Simulation summary

LDA run on Ge3Se4 [C2/m], under biaxial strain of +1.6% in the (010) plane finished: average DOS within approximately ±0.2 eV of the Fermi level = 0.373 states/eV per atom
GGA-PBEsol run on V3CrC4 [P4/mmm] finished: formation enthalpy = -0.4 eV atom⁻¹
GGA-PBEsol run on AuRh7 [Fm-3m], uniaxial [110] strain of +2.4% finished: calculated energy gap = 0.0 eV
r²SCAN run on In4GaScP6 [Pmm2] finished: formation enthalpy = -0.5 eV atom⁻¹
HSE run on SrEu3Mg4 [P4/mmm] finished: lowest optical phonon frequency at Γ (imaginary shown as negative) = 35.75 cm^-1
HSE06+D3(BJ) run on ZrTaSTe3 [P3m1], under biaxial strain of -3% in the (0001) plane finished: calculated energy gap = 0.0 eV
r²SCAN run on YPd2Al [P63/mmc], -1% biaxial strain in the (0001) plane finished: average DOS within approximately ±0.2 eV of the Fermi level = 0.545 states/eV per atom, strain-induced change in total energy = 2.255 meV atom⁻¹, average in-plane normal stress (+ tensile, − compressive) = -1.846 GPa
HSE run on NiCu3Al3 [R3m] finished: formation enthalpy = -0.2 eV atom⁻¹
r²SCAN run on HfTaV2C4 [C2/m], +4.5% strain along [100], no Poisson relaxation finished: strain-induced change in total energy = 34.68 meV atom⁻¹, uniaxial stress (+ tensile, − compressive) = 23.30 GPa
WC run on Al3Te2Se2 [C2/m], under biaxial strain of +1.5% in the (100) plane, other dimensions fixed finished: average DOS within approximately ±0.2 eV of the Fermi level = 0.225 states/eV per atom, strain-induced change in total energy = 4.211 meV atom⁻¹, average in-plane normal stress (+ tensile, − compressive) = 1.792 GPa
r²SCAN+SOC run on NbMo2Pt2Ge6 [Cm] finished: average DOS within approximately ±0.4 eV of the Fermi level = 0.510 states/eV per atom
TASK run on Hf2NbSe6 [C2/m], at the lattice parameters of Hf2VSe6 finished: calculated energy gap = 0.0 eV
r²SCAN run on hexagonal ZnTe [P63mc], uniaxial [11-20] strain of -2% finished: V/N = 28 Å³/atom [observed: unstrained ZnTe (P63mc): volume 27.59 Å³/atom (diffraction)]
evGW@r²SCAN run on Ca2Ag2ZrSe4S [Cm] finished: calculated energy gap = 1.4 eV
r²SCAN run on Ca2PdIrIn [Pmmm] finished: volumetric mass density = 7.258 g/cc, mean NN distance = 2.806 angstrom
HSE run on PtRh3Al [Imm2] finished: V/N = 14 Å³/atom
r²SCAN run on Mn4P3 [C2/m] finished: V/N = 13 Å³/atom
r²SCAN+D3(BJ) run on H2VO3 [C2/c], spins alternating (001) planes finished: V/N = 8 Å³/atom
TPSS run on Cd2MgWO6 [P21/c] finished: strong optical absorption onset E_onset at 10 μm⁻¹ = 3.108 eV, optical reflectivity at a wavelength of 589 nm = 20.74 %, index of refraction at 589 nm = 2.672, optical constant k at λ = 589 nm = 0.000, index of refraction at 193 nm = 1.584, optical constant k at λ = 193 nm = 0.853
SCAN run on TiTaCr2N4 [Pmm2], under an applied pressure of 4.5 GPa (remark: doubtful) finished: net magnetic moment μ = 0.5 μB/atom
HSE run on α-cristobalite GeO2 [P41212] finished: conduction-band effective mass = 0.44 m_e
TASK run on NaCl-type NpTe finished: net magnetic moment μ = 2.4 μB/atom
DD-r²SCANH run on PbB2ZrO6 [R-3] finished: calculated lowest direct band-gap energy E_dir = 6.544 eV
MEAM (force field) run on Fe4CoNi15 [P4/mmm], uniaxial [110] strain of -1% finished: strain-induced change in total energy = 0.909 meV atom⁻¹, uniaxial stress (+ tensile, − compressive) = -2.658 GPa
GGA-PBEsol run on simple cubic BaBiO3, under an applied pressure of 3 GPa (remark: doubtful: the cells may differ in a second way, such as a distortion that only some of them made, so their differences needn't come from the stated change) finished: mean NN distance = 2.338 angstrom, shortest Bi–X distance (X in the first shell) = 2.155 angstrom, maximum first-shell bond length around bismuth = 2.174 angstrom
HSE run on Ni3Fe [Pmmn], under biaxial strain of -1% in the (001) plane finished: net magnetic moment μ = 1.4 μB/atom [observed: unstrained Ni3Fe (Pm-3m): saturation moment per atom 1.183 μB (magnetic induction)]
GGA-PBEsol run on ZrMoWO8 [Cm], uniaxial [010] strain of -0.75% finished: maximum first-shell bond length around oxygen = 1.817 angstrom, mean strain normal to the load axis = 0.505 %
Stillinger-Weber (force field) run on HgZnSeTe [C2], P1 order with 50% unlike pairs finished: isotropic shear modulus μ (Hill approximation) = 22.40 GPa, Young's modulus E in the Hill approximation = 59.57 GPa, max. Γ phonon freq. (computed cell) = 303.6 cm^-1, energy relative to the ordered Cc structure = 7.425 meV atom⁻¹, ν (Hill average) = 0.330, polycrystalline P-wave velocity = 3.549 km/s
HSE run on Ru2NiAl [Fm-3m] finished: average DOS within approximately ±0.2 eV of the Fermi level = 0.734 states/eV per atom
PET-OMat-S (machine-learned potential) run on RhCo5 [P-62m] finished: lowest optical phonon frequency at Γ (imaginary shown as negative) = 153.9 cm^-1
PET-MAD-S 1.6 (machine-learned potential) run on Pb7S5Se2 [C2/m], under biaxial strain of +3% in the (001) plane, other dimensions fixed finished: strain-induced change in total energy = 17.47 meV atom⁻¹, average in-plane normal stress (+ tensile, − compressive) = 3.175 GPa
GGA-PBEsol run on Gd2MoO6 [I-42m], at 12 GPa finished: a-axis lattice constant = 3.968 angstrom, c = 15.32 angstrom, volumetric mass density = 6.975 g/cc, mean NN distance = 1.967 angstrom, shortest Mo–X distance (X in the first shell) = 1.752 angstrom, maximum first-shell bond length around molybdenum = 1.752 angstrom